[DFT (PBEsol)] Ta₅Sn in No. 65: density of electronic states g(E) within roughly 0.2 eV on either side of the Fermi level = 0.720 states/eV per atom
[mBEEF] C15 LaAl₂: V/N = 22 Å3/atom
[DFT (PBEsol)] ScOs2Ge2 in I4/mmm: V/N = 17 Å3/atom
[DFT (PBEsol)] RbKCdO₂ in No. 107: polycrystalline shear wave velocity = 1.810 km/s, θ_D from the mean sound velocity = 213.1 K
[DFT (PBEsol)] Cs₂PtTeO₆ in No. 164: G_H = 13.52 GPa, Young's modulus (Voigt–Reuss–Hill average) = 35.96 GPa, single-crystal elastic constant C11 = 39.83 GPa, single-crystal elastic constant C12 = 17.62 GPa, single-crystal elastic constant C13 = 6.39 GPa, single-crystal elastic constant C33 = 251.4 GPa
[r2SCAN meta-GGA] InGeP in No. 186: spectral reflectance at 589 nm = 64.52 %, refractive index at a wavelength of 589 nm = 4.129, imaginary part of the refractive index at 589 nm = 4.499, refractive index at a wavelength of 193 nm = 0.684, imaginary part of the refractive index at 193 nm = 2.460
[HSE06 hybrid DFT] LaCuAl₄Ge₂ in No. 166: density of electronic states g(E) within roughly 0.2 eV on either side of the Fermi level = 0.156 states/eV per atom
[DFT-LDA] TiTaCo₃Ir in No. 160: total magnetic moment per atom = 0.0 Bohr magnetons per atom
[PBEsol+SOC] CrPt₆Pb in No. 123: total magnetic moment per atom = 0.3 Bohr magnetons per atom
[DFT-LDA] Nb₂GeAs₃ in No. 115: density of electronic states g(E) within roughly 0.2 eV on either side of the Fermi level = 0.278 states/eV per atom
[r²SCAN+rVV10] Sc₃Pd₂Cu in No. 164: V/N = 17 Å3/atom
[rev-vdW-DF2] Te2Se in R3m, +2.4% biaxial strain in the (0001) plane: V/N = 31 Å3/atom
[r2SCAN meta-GGA] V₂Ir in No. 139: crystallographic density D_x = 12.14 g/cm³, average nearest-neighbor distance = 2.553 Å, a-axis length = 2.969 Å, unit-cell edge length c = 9.122 Å, avg. NN distance at the Ir site (8 neighbors) = 2.634 Å
[DFT (PBEsol)] Nb₂MoO₆ in No. 162: heat of formation = -2.3 eV per atom
[TM] CuBC₄N₄ in No. 215, -1% biaxial strain in the (110) plane: V/N = 16 Å3/atom
[HSE06 hybrid DFT] K₂PdF₆ in No. 225: V/N = 16 Å3/atom [experiment: K2PdF6 (P-3m1): volume 14.68 Å³/atom (diffraction)]
[DFT (PBEsol)] Hf₃Ru₂Ni in No. 139, I4/mmm order with 67% unlike pairs: V/N = 16 Å3/atom
[HSE06 hybrid DFT] Rh5GaP in P4/mmm: single-crystal elastic constant C33 = 347.7 GPa, single-crystal elastic constant C44 = 104.7 GPa, polycrystalline Poisson's ratio ν (Hill average) = 0.326, polycrystalline longitudinal sound velocity = 5.957 km/s, polycrystalline shear wave velocity = 3.026 km/s, θ_D from the mean sound velocity = 421.5 K
[DFT (PBEsol)] ordered Si₀.₅Ge₀.₅C in No. 156, at 4 GPa: V/N = 11 Å3/atom
[HSE12s] Sc₃Ag₂Hg in No. 123: V/N = 21 Å3/atom
[DFT (PBEsol)] Ru₃Rh₂Co₂ in No. 12: a-axis length = 11.35 Å, lattice constant b = 2.629 Å, unit-cell edge length c = 6.356 Å, crystallographic density D_x = 11.81 g/cm³, average nearest-neighbor distance = 2.535 Å, cell angle beta (conventional cell) = 111.6 °
[HSE06 hybrid DFT] Ge₂H₂Cl₄ in No. 14: electron band mass = 1.94 m_e
[r²SCAN+D3(BJ)] C₅H₁₃Cl₃N₂Zn in No. 4, at 2 GPa: V/N = 10 Å3/atom [experiment: C5H13Cl3N2Zn (P21) at ambient pressure: volume 11.21 Å³/atom (293 K, diffraction)]
[HSE06 hybrid DFT] Hf₂Nb₃Te₄ in No. 8, +3.6% shear strain between [001] and [010]: calculated E_g = 0.0 eV